1. huebnerite MnWO4: BLYP (remark: the highest of several in any direction) ω_LO(q → 0) 780 cm-1
2. lawsonite (CaAl2Si2O7(OH)2·H2O) in Cmcm: PBE V/N 9 A^3/atom; vs experiment: volume 8.88 Å³/atom (295 K, diffraction)
3. zircon-type LuPO4 in I41/amd: PBE E_form -3.0 eV per atom; vs experiment: formation enthalpy -1956 kJ/mol (powder, 298.15 K, oxide-melt solution calorimetry)
4. rutile ZnF2: r2SCAN0 calculated electronic band gap 7.5 eV; vs experiment: band gap 7.0 eV
5. gray As in R-3m: revTPSS unit cell dimension a 3.775 Å, unit-cell parameter c 10.420 Å; vs experiment: a = 3.768, c = 10.574 Å (arsenic type)
6. trigonal FeBr2 in P-3m1: B3LYP (remark: it relaxed far from the starting structure) calculated electronic band gap 3.5 eV
7. tetragonal BaMoO4: HSE06+D3 high-frequency dielectric constant ε_∞ 3.28
8. cubic NiSe2: OFR2 V/N 17 A^3/atom; vs experiment: volume 17.67 Å³/atom (diffraction)
9. Mg2Pb in Fm-3m: revPBE+D3 K_0 42 GPa; vs experiment: bulk modulus 38.6 GPa
10. OsO2 in P42/mnm: LDA V/N 10 A^3/atom; vs experiment: volume 10.75 Å³/atom (diffraction)
11. FeOCl in Pmmn: PBEsol (remark: in its own antiferromagnetic order) magnetization M 0.0 μ_B/atom
12. B2 HfRu: BEEF-vdW, with its ensemble's spread E_form -0.8 eV per atom; vs experiment: formation enthalpy -183.6 kJ/mol, or -0.9514 eV/atom (calorimetry)
13. chalcopyrite ZnSnP2 in I-42d: rVV10 unit cell dimension a 5.724 Å, unit-cell parameter c 11.486 Å; vs experiment: a = 5.651, c = 11.302 Å (chalcopyrite, ordered, X-ray diffraction)
14. B1 HfN: r2SCAN0 shear modulus (isotropic average) 175 GPa, orientation-averaged Young's modulus 440 GPa, Poisson coefficient ν in the isotropic approximation 0.255, c11 640 GPa, c12 129 GPa, c13 129 GPa; vs experiment: shear modulus 202 GPa (cubic), Young's modulus 498 GPa (rock salt, orientation average from single-crystal elastic constants), Poisson's ratio 0.28 (sound velocity), C11 679 GPa (rock salt), C12 119 GPa (rock salt)
15. NaV2O5 in Pmmn: r2SCAN unit cell dimension a 3.587 Å, b-axis length 11.250 Å, unit-cell parameter c 4.810 Å; vs experiment: a = 11.316, b = 3.611, c = 4.797 Å (alpha' high-temperature orthorhombic, 300 K, X-ray diffraction, on the paper's own axes)
16. rhombohedral Nb3Br8 in R-3m: SCAN E_form -1.1 eV per atom
17. ZnSc2S4 in Fd-3m, on the r2SCAN structure: QSGW calculated electronic band gap 2.5 eV; vs experiment: optical gap 2.1 eV (spinel, optical absorption)
18. elpasolite Cs2AgBiCl6: r2SCAN-L E_form -1.6 eV per atom
19. Cr2GeC MAX phase in P63/mmc: r2SCAN c44 96.7 GPa, c66 66.5 GPa
20. monoclinic Zn2Te3O8 in C2/c: revPBE+D3 high-frequency dielectric constant ε_∞ 4.50
21. orthorhombic NaSc(SeO3)2 in Pnma: PBE0 unit cell dimension a 12.909 Å, b-axis length 5.489 Å, unit-cell parameter c 8.206 Å; vs experiment: a = 12.807, b = 5.465, c = 8.141 Å (298 K, diffraction, on the paper's own axes)
22. tetragonal NaInTe2 in I4/mcm: AM05 unit cell dimension a 8.309 Å, unit-cell parameter c 7.160 Å; vs experiment: a = 8.33 Å
23. orthorhombic BaV2O6·H2O in P212121: PBEsol K_0 34 GPa
24. hexagonal Be in P63/mmc: revTPSS (remark: the same as without the splitting, since it has no polar mode) highest Γ-point phonon frequency including LO-TO splitting 712 cm-1